cadmium chloride [P-4m2, No. 115], atomically thin sheet, 3 layers; PBE0@PBE; electron affinity: 3.87 eV
SnCuO$_2$ [P4mm, No. 99], atomically thin sheet, 4 layers; PBE+D3(BJ) (remark: doubtful); work function: 4.87 eV
PtCu$_3$ [P2/m, No. 10]; PBEsol (remark: doubtful: it includes the strain energy of another functional's geometry); formation energy: -0.06 eV per atom [measured: PtCu3 (Pm-3m): formation enthalpy -43.2 kJ/mol]
carbon [Fd-3m, No. 227]; r2SCAN; volume: 5.7 Å³ per atom [measured: volume 5.67 Å³/atom (diffraction)]